Q: What does PBE0 give for suanite (Mg2B2O5)?
A: The volume is 10 Å^3/atom.
When it is measured, the volume is 9.51 Å³/atom (diffraction).

Q: What does r²SCAN give for CsTiF4 in P4/mbm, #127?
A: The volume is 17 Å^3/atom.
Experimentally, CsTiF4 (P4/nmm) has a volume of 16.91 Å³/atom (diffraction).

Task: estimate the r2SCAN+rVV10 result for K4ZnBi2 in C2221, #20.
Answer: volume 40 Å^3/atom
As measured, K4ZnBi2 (C2221) has a volume of 40.82 Å³/atom (293 K, diffraction).

Task: estimate the r²SCAN result for Sr2MgGe2O7 in C2/c, #15.
Answer: volume 13 Å^3/atom

Q: What does GGA-PBEsol give for LiAlO2 in P41212?
A: The volume is 10 Å^3/atom.
Measurements on it find a volume of 10.43 Å³/atom (345 K, diffraction).

Task: estimate the r²SCAN result for Sr3MgHfO6 in R-3c, #167.
Answer: volume 14 Å^3/atom

Q: What does r²SCAN give for CrTi2Te4 in C2/m, #12?
A: The volume is 25 Å^3/atom.

Q: What does r²SCAN give for Ce3Si4 in Immm, #71?
A: The volume is 22 Å^3/atom.